Calculated properties

Cu2ZnSiSe2Te2 in C2 / r2SCAN / calculated VBM–CBM gap: 0.7 eV
scheelite-type SrMoO4 in I41/a / r2SCAN / calculated VBM–CBM gap: 4.1 eV
pyrochlore Lu2V2O7 in Fd-3m, at 4 GPa / AM05 / electronic density of states near the Fermi level (within about 0.4 eV): 0.481 states/eV per atom / electron spin polarization in an energy window around EF: 97.72 % / maximum atom-resolved spin moment: 0.987 μ_B [experiment: Lu2V2O7 (Fd-3m) at ambient pressure: ordered moment 0.95 μB (powder, for V, 5 K, SQUID saturation moment per V)]
PdSn3P4 in Amm2 / BEEF-vdW (remark: doubtful: it includes the strain energy of another functional's geometry) / E − E(I-42m ordering): 34.42 meV/atom
Ga2AlN2As in Imm2 / HSE06 / electronic density of states near the Fermi level (within about 0.2 eV): 0.038 states/eV per atom
TaRuNiSi3 in R3m / LDA / electronic density of states near the Fermi level (within about 0.2 eV): 0.392 states/eV per atom
FeTe3 in P21/m, on the lattice of TiTe3 / optB88-vdW / calculated VBM–CBM gap: 0.0 eV
Co2Sn3 in P-4c2, +2% biaxial strain in the (001) plane / PBEsol / calculated VBM–CBM gap: 0.0 eV
MgRuCo2C in P4/mmm, -3% biaxial strain in the (001) plane / r2SCAN (remark: doubtful) / strain-induced change in total energy: 29.69 meV/atom / direction-averaged in-plane stress σip (positive for tension): -14.59 GPa
alpha-Sn in Fd-3m / PBEsol / bulk modulus: 42 GPa [experiment: bulk modulus 42.6 GPa (α (diamond cubic))]
Tl2VSCl5 in I4mm / r2SCAN / volume: 25 Å³/atom
Y4Hf3Si3O18 in Cm / PBEsol / calculated VBM–CBM gap: 3.9 eV
Fr4Mg2Se3O in Cm / r2SCAN / CBM effective mass: 0.25 m₀
Cu6S5Se in R3m / r2SCAN / density: 4.848 g/cm³ / nearest-neighbor distance averaged over all atoms: 2.241 Å / cell parameter a: 3.653 Å / c lattice constant: 55.18 Å / average distance from the Cu site to its 4 nearest neighbors: 2.260 Å
CrN in I4/mmm, -2% uniaxial strain along [100] / r2SCAN / magnetization M: 0.0 μB per atom
In2Si2O7 in C2/m, at 10 GPa / HSE06 / calculated Eg (direct): 5.191 eV / median photon energy hν for optical transitions: 13.51 eV
VW3S4Te4 in Pm / r²SCAN+D3(BJ) / density: 7.893 g/cm³ / nearest-neighbor distance averaged over all atoms: 2.492 Å / cell parameter a: 5.782 Å / b: 3.342 Å / c lattice constant: 13.52 Å / ∠(a, c) of the conventional cell: 90.29 °
BiAs2InSe2Te4 in Pm, +1.5% biaxial strain in the (001) plane / sX-LDA / calculated VBM–CBM gap: 0.3 eV
ZrTaSTe3 in P3m1 / LDA (remark: doubtful: it includes the strain energy of another functional's geometry) / E_form: -0.7 eV/atom
scheelite-type YVO4 / SevenNet-0 (machine-learned potential) / volume: 12 Å³/atom [experiment: YVO4 (I41/amd): volume 13.28 Å³/atom (diffraction)]
gamma-Ge3N4 in Fd-3m, -1.6% biaxial strain in the (110) plane / PBEsol / calculated Eg (direct): 2.021 eV
AlIr2Cu21 in P2/m / PET-OMat-S (machine-learned potential) / bulk modulus: 154 GPa
C5H5FIN in P21/m / rVV10 / lowest zone-center optical phonon frequency (negative if imaginary): 32.23 1/cm
Ba2FeTaO6 in P4/mmm, +0.8% biaxial strain in the (001) plane / BLYP (remark: not the ground state) / volume: 14 Å³/atom
GdCuSi in P63/mmc / PBEsol / volume: 18 Å³/atom
ZrMn2Cd3 in P4/mmm / PBEsol+DMFT / largest screened d-shell local moment in the paramagnetic phase: 3.551 μ_B / highest instantaneous on-site magnetic moment of the d electrons: 3.659 μ_B
NaAlSi in P4/nmm, -2% biaxial strain in the (001) plane / PBEsol / lowest zone-center optical phonon frequency (negative if imaginary): 110.5 1/cm
MgSc2SnO6 in P-3m1 / r²SCAN+D3(BJ) / CBM effective mass: 0.59 m₀
Cs2SnCl2At2 in I4/mmm / mTASK / CBM effective mass: 0.34 m₀
Pt3AgGa2 in P4/mmm / r2SCAN / volume: 15 Å³/atom
ScHf5N4 in C2/m / PBEsol / volume: 14 Å³/atom
Ga2SiGeO6 in P31m / HSE06 (remark: doubtful) / hole effective mass mh* harmonically averaged over directions: 0.946 m₀